## tetragonal Ti2SrGeO6 in P4/mmm
MACE-MPA-0 (machine-learned potential) results
modulus of rigidity (Hill average): 84.38 GPa
Hill-averaged Young's modulus: 217.1 GPa
single-crystal elastic constant C11: 289.3 GPa
single-crystal elastic constant C12: 108.0 GPa
single-crystal elastic constant C13: 107.7 GPa
single-crystal elastic constant C33: 299.7 GPa

## Li5InP in P4/mmm
PET-OMat-S (machine-learned potential) results
modulus of rigidity (Hill average): 14.33 GPa
Hill-averaged Young's modulus: 36.20 GPa
single-crystal elastic constant C11: 49.36 GPa
single-crystal elastic constant C12: 19.32 GPa
single-crystal elastic constant C13: 19.11 GPa
single-crystal elastic constant C33: 26.61 GPa

## cubic AuNi7 in Fm-3m
MACE-MPA-0 (machine-learned potential) results
modulus of rigidity (Hill average): 84.37 GPa
Hill-averaged Young's modulus: 220.7 GPa
single-crystal elastic constant C11: 257.2 GPa
single-crystal elastic constant C12: 158.2 GPa
single-crystal elastic constant C44: 120.6 GPa
ν_VRH: 0.308

## Ga3As2P in P3m1
PET-MAD-S 1.6+D3(BJ) (machine-learned potential) results
modulus of rigidity (Hill average): 43.87 GPa
Hill-averaged Young's modulus: 108.9 GPa
single-crystal elastic constant C11: 136.8 GPa
single-crystal elastic constant C12: 40.57 GPa
single-crystal elastic constant C13: 32.24 GPa
single-crystal elastic constant C33: 146.6 GPa

## monoclinic Zn2HgCd3Te6 in Cm
PET-OMAD-S (machine-learned potential) results
modulus of rigidity (Hill average): 15.35 GPa
Hill-averaged Young's modulus: 41.10 GPa
ν_VRH: 0.339
polycrystalline longitudinal sound velocity: 3.193 km/s
transverse acoustic velocity vT in polycrystalline form: 1.577 km/s
Debye temperature from elastic constants: 165.7 K

## trigonal Ge3C in P3m1
MACE-MPA-0 (machine-learned potential) results
modulus of rigidity (Hill average): 36.22 GPa
Hill-averaged Young's modulus: 94.66 GPa
single-crystal elastic constant C11: 114.7 GPa
single-crystal elastic constant C12: 52.67 GPa
single-crystal elastic constant C13: 58.34 GPa
single-crystal elastic constant C33: 186.4 GPa

## tetragonal MnZrSr2O6 in P4/mmm
SevenNet-0 (machine-learned potential) results
remark: not the ground state
modulus of rigidity (Hill average): 75.95 GPa
Hill-averaged Young's modulus: 192.5 GPa
single-crystal elastic constant C11: 261.1 GPa
single-crystal elastic constant C12: 75.30 GPa
single-crystal elastic constant C13: 73.85 GPa
single-crystal elastic constant C33: 271.8 GPa

## zinc-blende InP in F-43m
GFN1-xTB (tight binding) results
modulus of rigidity (Hill average): 26.09 GPa
Hill-averaged Young's modulus: 69.38 GPa
single-crystal elastic constant C11: 91.39 GPa
single-crystal elastic constant C12: 56.18 GPa
single-crystal elastic constant C44: 33.95 GPa
ν_VRH: 0.330
experiment: shear modulus 34.3 GPa (isotropic average of measured elastic constants), Young's modulus 93.8 GPa (zincblende, isotropic polycrystal average), C11 101.1 GPa, C12 57.6 GPa (single crystal, 298 K), C44 46 GPa (cubic ZnS structure), Poisson's ratio 0.36

## cubic ordered Cd0.25Zn0.75Se in P-43m
r2SCAN+D3(BJ) results
modulus of rigidity (Hill average): 24.67 GPa
Hill-averaged Young's modulus: 65.56 GPa
single-crystal elastic constant C11: 84.05 GPa
single-crystal elastic constant C12: 53.82 GPa
single-crystal elastic constant C44: 34.24 GPa

## tetragonal MgBa3P2O in P4/mmm
SevenNet-l3i5 (machine-learned potential) results
modulus of rigidity (Hill average): 14.56 GPa
Hill-averaged Young's modulus: 38.26 GPa
single-crystal elastic constant C11: 47.44 GPa
single-crystal elastic constant C12: 19.80 GPa
single-crystal elastic constant C13: 22.11 GPa
single-crystal elastic constant C33: 104.1 GPa

## CuAu-type In0.5Ga0.5As
PET-MAD-S 1.6 (machine-learned potential) results
modulus of rigidity (Hill average): 31.95 GPa
Hill-averaged Young's modulus: 81.01 GPa
single-crystal elastic constant C11: 105.9 GPa
single-crystal elastic constant C12: 22.93 GPa
single-crystal elastic constant C13: 44.41 GPa
single-crystal elastic constant C33: 88.18 GPa

## tetragonal Co9Fe2Mn in P4/mmm
MACE-MPA-0 (machine-learned potential) results
modulus of rigidity (Hill average): 58.84 GPa
Hill-averaged Young's modulus: 155.5 GPa
single-crystal elastic constant C11: 178.6 GPa
single-crystal elastic constant C12: 125.4 GPa
single-crystal elastic constant C13: 131.9 GPa
single-crystal elastic constant C33: 170.1 GPa

## trigonal MnTiAsBi in P3m1
MACE-MPA-0 (machine-learned potential) results
modulus of rigidity (Hill average): 41.89 GPa
Hill-averaged Young's modulus: 104.3 GPa
single-crystal elastic constant C11: 113.8 GPa
single-crystal elastic constant C12: 39.83 GPa
single-crystal elastic constant C13: 53.88 GPa
single-crystal elastic constant C33: 91.15 GPa

## Hf2NbO6 in P-3m1
MACE-MPA-0 (machine-learned potential) results
modulus of rigidity (Hill average): 101.2 GPa
Hill-averaged Young's modulus: 270.0 GPa
single-crystal elastic constant C11: 414.0 GPa
single-crystal elastic constant C12: 180.4 GPa
single-crystal elastic constant C13: 234.0 GPa
single-crystal elastic constant C33: 324.8 GPa

## Au in Fm-3m
MACE-MPA-0 (machine-learned potential) results
modulus of rigidity (Hill average): 19.48 GPa
Hill-averaged Young's modulus: 55.75 GPa
single-crystal elastic constant C11: 150.9 GPa
single-crystal elastic constant C12: 127.2 GPa
single-crystal elastic constant C44: 27.16 GPa
experiment: shear modulus 28 GPa (fcc, polycrystal), Young's modulus 78.5 GPa (300 K), C11 192.3 GPa (fcc, 298 K), C12 157 GPa (single crystal, 298 K, adiabatic), C44 42 GPa (fcc, 298 K)

## monoclinic ordered Ta0.75Nb0.25C in C2/m, C2/m-type order, 46% pairs of dissimilar atoms
MACE-MPA-0 (machine-learned potential) results
modulus of rigidity (Hill average): 207.6 GPa
Hill-averaged Young's modulus: 525.2 GPa
frequency of the highest optical mode at Γ in the computed cell: 683.5 cm^-1
energy per atom referenced to the C2/m-ordered phase with 42% unlike pairs: 0.728 meV per atom

## monoclinic FeKTe2 in C2/c
PET-OMat-S (machine-learned potential) results
modulus of rigidity (Hill average): 5.20 GPa
Hill-averaged Young's modulus: 13.84 GPa
ν_VRH: 0.331
polycrystalline longitudinal sound velocity: 2.164 km/s
transverse acoustic velocity vT in polycrystalline form: 1.089 km/s
Debye temperature from elastic constants: 113.2 K

## rhombohedral Nb3SrC6 in R3m
MACE-MPA-0 (machine-learned potential) results
modulus of rigidity (Hill average): 53.43 GPa
Hill-averaged Young's modulus: 144.0 GPa
single-crystal elastic constant C11: 293.6 GPa
single-crystal elastic constant C12: 132.8 GPa
single-crystal elastic constant C13: 97.25 GPa
single-crystal elastic constant C33: 209.5 GPa

## tetragonal In3Ag2RhCe in P-4m2
MACE-MPA-0 (machine-learned potential) results
modulus of rigidity (Hill average): 22.08 GPa
Hill-averaged Young's modulus: 58.98 GPa
single-crystal elastic constant C11: 92.89 GPa
single-crystal elastic constant C12: 30.24 GPa
single-crystal elastic constant C13: 54.22 GPa
single-crystal elastic constant C33: 75.37 GPa

## CuAu-ordered GaP0.5As0.5
GFN1-xTB (tight binding) results
modulus of rigidity (Hill average): 33.55 GPa
Hill-averaged Young's modulus: 85.43 GPa
single-crystal elastic constant C11: 114.1 GPa
single-crystal elastic constant C12: 29.06 GPa
single-crystal elastic constant C13: 46.04 GPa
single-crystal elastic constant C33: 94.50 GPa

## tetragonal Ga3As2Sb in I-4m2
DFT (PBEsol) results
modulus of rigidity (Hill average): 36.49 GPa
Hill-averaged Young's modulus: 91.76 GPa
single-crystal elastic constant C11: 118.0 GPa
single-crystal elastic constant C12: 25.89 GPa
single-crystal elastic constant C13: 45.82 GPa
single-crystal elastic constant C33: 96.27 GPa

## MgBeTe4 in P21/c
PET-OMAD-S (machine-learned potential) results
modulus of rigidity (Hill average): 30.56 GPa
Hill-averaged Young's modulus: 76.28 GPa
ν_VRH: 0.248
polycrystalline longitudinal sound velocity: 3.909 km/s
transverse acoustic velocity vT in polycrystalline form: 2.263 km/s
Debye temperature from elastic constants: 255.0 K

## Ta in Im-3m
MACE-MPA-0 (machine-learned potential) results
modulus of rigidity (Hill average): 34.28 GPa
Hill-averaged Young's modulus: 97.35 GPa
single-crystal elastic constant C11: 240.6 GPa
single-crystal elastic constant C12: 183.9 GPa
single-crystal elastic constant C44: 38.96 GPa
ν_VRH: 0.420
experiment: shear modulus 68.7 GPa (single crystal, resonant ultrasound spectroscopy), Young's modulus 185 GPa (bcc), C11 260.23 GPa (cubic, single crystal, 298 K), C12 161 GPa (bcc), C44 81.8 GPa (bcc, single crystal, 300 K, adiabatic), Poisson's ratio 0.35 (bcc, soft annealed)

## rhombohedral AlBiYScO6 in R3
SevenNet-l3i5 (machine-learned potential) results
modulus of rigidity (Hill average): 58.68 GPa
Hill-averaged Young's modulus: 154.8 GPa
single-crystal elastic constant C11: 259.9 GPa
single-crystal elastic constant C12: 138.7 GPa
single-crystal elastic constant C13: 90.39 GPa
single-crystal elastic constant C33: 172.9 GPa

## BaSrZrSnO6 in P42/mmc
rigid-ion Morse (force field) results
modulus of rigidity (Hill average): 97.19 GPa
Hill-averaged Young's modulus: 244.1 GPa
frequency of the highest optical mode at Γ in the computed cell: 923.8 cm^-1
E − E(F-43m ordering): 1.420 meV per atom
ν_VRH: 0.256
polycrystalline longitudinal sound velocity: 6.902 km/s

## hexagonal NbSiC2 in P63mc
SevenNet-0 (machine-learned potential) results
modulus of rigidity (Hill average): 67.28 GPa
Hill-averaged Young's modulus: 181.0 GPa
single-crystal elastic constant C11: 300.8 GPa
single-crystal elastic constant C12: 135.9 GPa
single-crystal elastic constant C13: 139.7 GPa
single-crystal elastic constant C33: 319.2 GPa

## rhombohedral CdSnSe2 in R3m
PET-OMAD-S (machine-learned potential) results
modulus of rigidity (Hill average): 12.66 GPa
Hill-averaged Young's modulus: 34.35 GPa
ν_VRH: 0.357
polycrystalline longitudinal sound velocity: 3.163 km/s
transverse acoustic velocity vT in polycrystalline form: 1.492 km/s
Debye temperature from elastic constants: 163.8 K

## cubic MoTi in Pm-3m
SevenNet-0 (machine-learned potential) results
modulus of rigidity (Hill average): 35.09 GPa
Hill-averaged Young's modulus: 99.25 GPa
single-crystal elastic constant C11: 250.1 GPa
single-crystal elastic constant C12: 163.8 GPa
single-crystal elastic constant C44: 30.55 GPa
ν_VRH: 0.414

## L12-ordered PtFe3
SevenNet-l3i5 (machine-learned potential) results
modulus of rigidity (Hill average): 30.26 GPa
Hill-averaged Young's modulus: 85.42 GPa
single-crystal elastic constant C11: 175.2 GPa
single-crystal elastic constant C12: 153.4 GPa
single-crystal elastic constant C44: 58.10 GPa
ν_VRH: 0.411

## monoclinic ordered InP0.75As0.25 in Pm
GFN1-xTB (tight binding) results
modulus of rigidity (Hill average): 22.39 GPa
Hill-averaged Young's modulus: 60.14 GPa
ν_VRH: 0.343
empirically predicted hardness HV: 3.381 GPa
polycrystalline longitudinal sound velocity: 4.405 km/s
transverse acoustic velocity vT in polycrystalline form: 2.153 km/s

## Sc2TaNbO8 in Immm
MACE-MPA-0 (machine-learned potential) results
modulus of rigidity (Hill average): 86.30 GPa
Hill-averaged Young's modulus: 223.2 GPa
ν_VRH: 0.293
polycrystalline longitudinal sound velocity: 7.282 km/s
transverse acoustic velocity vT in polycrystalline form: 3.939 km/s
Debye temperature from elastic constants: 568.0 K

## Cr3Mn3Zn2C2 in P4mm
MACE-MPA-0 (machine-learned potential) results
modulus of rigidity (Hill average): 82.53 GPa
Hill-averaged Young's modulus: 208.9 GPa
single-crystal elastic constant C11: 260.1 GPa
single-crystal elastic constant C12: 91.73 GPa
single-crystal elastic constant C13: 90.97 GPa
single-crystal elastic constant C33: 270.3 GPa